Computed values

DFT-PBEsol predicts that a Sn substitutional on Al in Al2 Nb1 Ru4 Ti1 (space group R3̄m) (1 in every 8 substituted) has a substitutional energy of 0.72 eV.
DFT-PBEsol predicts that the (10-10) surface of CaGa2 (space group P63/mmc) (15.3 Å film) has a DOS near E_F (about ±0.2 eV) of 0.478 states/eV per atom.
GLLB-SC gives Ge4 S2 Se1 Te1 (space group Pm) an average electron effective mass of 0.18 m0.
DFT-PBEsol gives the (001) surface of beta-MoGe2 (space group I4/mmm) (4.1 Å film) an E_vac − E_F of 4.47 eV.
DFT-PBE gives a Bi substitutional on Ge in Ge2 N8 Si1 Sn3 (space group Imm2) (1 in every 4 substituted) (remark: doubtful) a total magnetic moment per cell of 0.176 μ_B and a largest local spin magnetic moment μ_spin of 0.030 μ_B.
r2SCAN+rVV10 gives Ba3SrSi8 (space group R32) an E_f of -0.46 eV atom⁻¹.
non-SCC DFTB+LJ (tight binding) predicts that a substitutional O dopant in a sheet of carbon (C) (1 in every 32 substituted) has a calculated max. energy gap near E_F of 0.272 eV and a calculated ε(lowest unoccupied) − ε(highest occupied) of 0.000 eV.
MACE-MPA-0 (machine-learned potential) gives Li1 Mn1 S2 (space group R3̄m) (remark: not the ground state) a bulk modulus B of 40 GPa.
DFT-PBE gives Al2 In2 N6 Sc1 Y1 (space group C2) a mean atomic volume of 11.7 Å^3/atom.
DFT-HSE06 predicts that the hexagonal-diamond germanium(101̄1) surface (7.7 Å thick hydrogen-passivated film) has a conduction band minimum below the vacuum level of 3.21 eV.
DFT-r2SCAN gives Cu3 P1 Te4 (space group I4̄2m) a DOS near E_F (about ±0.4 eV) of 0.251 states/eV per atom.
PW91 gives the delafossite CuRhO₂(112̄0) surface (film thickness 4.6 Å) (remark: doubtful: it includes the strain energy of another functional's geometry) a surface energy σ of 1.46 J/m^2.
DFT-PBE gives a neutral O interstitial in TaSi4C5 (space group P3m1) (40-atom cell, from the pure elements) (remark: doubtful: it includes the strain energy of another functional's geometry) a formation energy of -1.07 eV.
r2SCAN+rVV10 gives the Ru2 Sc1 Si2 Ta1(100) surface (space group Pmn2₁) (film thickness 8.0 Å) an E_vac − E_F of 4.47 eV.
BLYP gives Mo1 Si4 W1 (space group Cmmm) (remark: doubtful) a DOS near E_F (about ±0.2 eV) of 0.081 states/eV per atom.
LAK gives a neutral Te interstitial in Hg1 Se1 Te1 Zn1 (space group R3m) (pure-element reservoirs, 28-atom supercell) (remark: doubtful: it includes the strain energy of another functional's geometry) a formation energy of 3.02 eV.
HSE06@PBE predicts that the (110) surface of LiI (space group Fm-3m) (6.4 Å film) has a calculated band-gap energy of 4.08 eV. In the lab, bulk LiI (Fm-3m) shows a band gap of 6.4 eV.
PBE+D3(BJ) predicts that an atomically thin sheet of Hf1 Se6 Zr2 (space group R3̄) (2L) has a conduction band minimum below the vacuum level of 5.17 eV.
PET-OMAD-S (machine-learned potential) predicts that a neutral Cd vacancy defect in potassium cadmium trichloride (KCdCl₃) (space group Pm3̄m) (pure-element reservoirs, 40-atom supercell) has a formation energy of 3.68 eV.
DFT-PBE predicts that a neutral Ti interstitial in Si2 Ta1 Ti1 (space group R3̄m) (pure-element reservoirs, 28-atom supercell) has a formation energy of 0.51 eV.
DFT-PBEsol predicts that the Cu1 Ni2(100) surface (space group I4/mmm) (film thickness 6.2 Å) has a surface energy σ of 2.43 J/m^2.
rev-vdW-DF2 gives a neutral W vacancy defect (site 2 of 2) in Mo1 Re1 S8 W2 (space group Pmm2) (pure-element reservoirs, 24-atom supercell) (remark: doubtful: it includes the strain energy of another functional's geometry) a formation energy of 5.72 eV.
DFT-PBEsol gives the N3 Nb2 Ta1(010) surface (space group Cm) (film thickness 7.3 Å) a surface energy σ of 3.29 J/m^2.
DFT-PBEsol gives the (0001) surface of In2S3 (space group R-3c) (8.9 Å film) a conduction band minimum below the vacuum level of 5.04 eV.
PET-OMat-S+D3(BJ) (machine-learned potential) gives a neutral S interstitial in Ga3 In1 S1 Se3 (space group P3m1) (pure-element reservoirs, 32-atom supercell) a formation energy of -0.08 eV.
DFT-PBE gives the Hf1 Pt1 Si1(010) surface (space group Pnma) (film thickness 3.9 Å) an E_vac − E_F of 4.50 eV.
DFT-r2SCAN gives B3 aluminum arsenide (remark: doubtful: it includes the strain energy of another functional's geometry) an E_f of -0.63 eV atom⁻¹. As measured, it has a formation enthalpy of -29 kcal/mol.
MACE-MPA-0 (machine-learned potential) gives In2Ga2AlP5 (space group R3m) a lowest optical-branch frequency at the BZ center (negative for an imaginary mode) of 44.51 cm^-1.
DFT-HSE06 gives corundum-type rhodium sesquioxide a calculated smallest valence-to-conduction band gap at the same k-point of 2.684 eV. Measurements on Rh2O3 (III, Pbca) find a band gap of 1.2 eV.
DFT (LDA) gives the (101) surface of Bi2O2Se (space group I4/mmm) (7.5 Å film) a surface energy σ of 0.75 J/m^2.
DFT-PBEsol predicts that a Pb substitutional on Sc in Bi1 O3 Sc1 (space group R3c) (1 in every 6 substituted) has a substitutional energy of 7.54 eV.
DFT-PBEsol gives a H substitutional on O in K2 Ni1 O2 (space group I4/mmm) (-1% biaxial strain in the (001) plane, 1/10 doping) a substitutional energy of 3.18 eV.